Computed values

HISS gives orthorhombic ordered Sn0.5Si0.5O2 (space group Pmmm) a volume of 9.8 Å³/atom. HSE06 gives PbTi2SnO6 (space group Amm2) a theoretical band gap of 2.45 eV. PET-OMat-S (machine-learned potential) gives Pt7Ni2 (space group P-31m) (at 5 GPa) a volume of 14.4 Å³/atom. MACE-MPA-0 (machine-learned potential) predicts that tetragonal Al2Pd3Zn (space group P4/mmm) (on the lattice of Mg2Pd3Zn) (remark: doubtful: it relaxed to a cell whose proportions differ from the given one's by over 8%) has a lowest optical phonon at the zone centre (negative if imaginary) of 62.59 cm⁻¹. r2SCAN predicts that Pd3Sn (space group Pmmn) (on the lattice of Ag3Sn) has a density of states within about 0.2 eV of the Fermi level of 0.428 states/eV per atom. PET-MAD-S 1.6 (machine-learned potential) predicts that hexagonal YPt2Ga3 (space group P6/mmm) has an elastic constant C44 of 44.43 GPa, a Poisson's ratio (Hill average) of 0.308, a longitudinal speed of sound in a polycrystal of 4.178 km/s, a transverse speed of sound in a polycrystal of 2.201 km/s and an elastic Debye temperature of 282.3 K. PBEsol gives Rh2Sn3Pb (space group Fmm2) (at 3 GPa) (remark: without LO-TO splitting) a top optical phonon of 233 cm-1. HSE06 gives orthorhombic YNi2GeSb (space group Fmm2) a theoretical band gap of 0.00 eV. r2SCAN+D4 gives PNSe (space group P32) a hole mass (harmonic mean over directions) of 0.851 m_e. r2SCAN predicts that KAuO2 (space group Cmcm) (-1.5% biaxial strain in the (001) plane) has an energy relative to the unstrained cell of 1.923 meV/atom and a mean in-plane stress, positive in tension of -1.110 GPa. r2SCAN predicts that monoclinic SrGe5Te6 (space group C2/m) has an energy of formation of -0.28 eV/atom. r2SCAN+D3(BJ) predicts that trigonal TiMoS3Se (space group P3m1) (remark: without LO-TO splitting) has a top optical phonon of 428 cm-1. HSE06 predicts that rhombohedral AlRhF6 (space group R-3) has a theoretical smallest direct gap of 4.303 eV, a hole mass (harmonic mean over directions) of 4.503 m_e, a shear modulus (Hill average) of 49.60 GPa, a Young's modulus (Hill average) of 109.1 GPa, an elastic constant C11 of 98.63 GPa and an elastic constant C12 of -17.29 GPa. PBEsol predicts that Ga2AlPAs2 (space group P3m1) has a transverse speed of sound in a polycrystal of 3.184 km/s and an elastic Debye temperature of 376.4 K. HSE06 gives tetragonal Ba2Sc2O5 (space group P4/mmm) (at 3 GPa) a lattice constant a of 4.105 Å, a lattice constant c of 8.133 Å, a density of 5.386 g/cm³, a mean distance to the nearest neighbour of 2.199 Å, a shortest distance from Ba to its first shell of neighbours of 2.722 Å and a longest distance from Ba to its first shell of neighbours of 3.067 Å. PET-OMat-S (machine-learned potential) gives trigonal MgTlBiCl6 (space group P312) a volume of 32.4 Å³/atom. PBEsol gives tetragonal Sc4Nb3VSi4 (space group I-42m) a density of states within about 0.4 eV of the Fermi level of 0.810 states/eV per atom and a highest zone-centre vibration of the computed cell of 341.1 cm⁻¹. SevenNet-0 (machine-learned potential) predicts that tetragonal YTi2N3 (space group I4/mmm) (at 6 GPa) has a lowest optical phonon at the zone centre (negative if imaginary) of 156.4 cm⁻¹. PBEsol predicts that 8H-silicon carbide (at 2.5 GPa) has a lowest optical phonon at the zone centre (negative if imaginary) of 109.8 cm⁻¹, a mean lattice thermal conductivity at 300 K of 367.7 W/(m K), a lattice thermal conductivity across the c axis at 300 K of 414.4 W/(m K), a lattice thermal conductivity along the c axis at 300 K of 274.3 W/(m K) and a mean lattice thermal conductivity at 300 K with a single isotope of each element of 418.6 W/(m K). In experiments on SiC (4H, P63mc) at ambient pressure, the thermal conductivity is 4.9 W/(cm K) (298 K, high purity). In experiments on SiC (6H, P63mc) at ambient pressure, the thermal conductivity is 4.9 W/(cm K) (in the basal plane, 298 K) and the thermal conductivity is 273 W/(m K) (single crystal, along c, 300 K, semi-insulating). rVV10 gives AuF2 (space group Cmce) a lowest optical phonon at the zone centre (negative if imaginary) of 56.38 cm⁻¹. r2SCAN predicts that tetragonal dinickel boride (space group I4/mcm) (-2% biaxial strain in the (001) plane) has a volume of 8.3 Å³/atom. In experiments on unstrained Ni2B (I4/mcm), the volume is 8.82 Å³/atom (diffraction). mTASK gives tetragonal PbGaAlSe4 (space group P4/nbm) a hole mass (harmonic mean over directions) of 0.440 m_e. MS1 gives VPd2Cu (space group P4/mmm) an energy of formation of -0.25 eV/atom. SCAN predicts that tetragonal Li3InAl2Se6 (space group I-4) (remark: doubtful: it includes the strain energy of another functional's geometry) has an energy of formation of -1.17 eV/atom.